## stishovite (SiO2) (P42/mnm)
MACE-MPA-0 (machine-learned potential) results
C$_{44}$: 226.6 GPa
Poisson's ratio (Voigt–Reuss–Hill average): 0.210
longitudinal sound speed in the polycrystalline material: 11.60 km s⁻¹
speed of sound (shear waves, polycrystal): 7.028 km s⁻¹
Θ$_{D}$ (elastic): 1150 K
measured: C44 = 258 GPa (single crystal, Brillouin scattering), Poisson's ratio = 0.217 (single crystal, Hill average of measured single-crystal constants), longitudinal speed of sound = 11.92 km/s (stishovite, 300 K), transverse speed of sound = 7.12 km/s (stishovite, polycrystal, 298 K, ultrasonic interferometry), Debye temperature = 1217 K (stishovite, from elastic constants, from room-temperature mean sound velocity)

## rhombohedral AgCrSeTe (#160), at p = 4 GPa
DFT (PBEsol) results
total magnetic moment per atom: 0.75 μB per atom

## hexagonal tin carbide (SnC) (#186)
DFT (PBEsol) results
formation energy per atom: 0.75 eV per atom

## orthorhombic InGaTlSb$_{3}$ (indium gallium thallium antimonide) (#44)
PET-MAD-S 1.6 (machine-learned potential) results
remark: without LO-TO splitting
highest phonon wavenumber at q = 0 (without LO–TO splitting): 202 cm⁻¹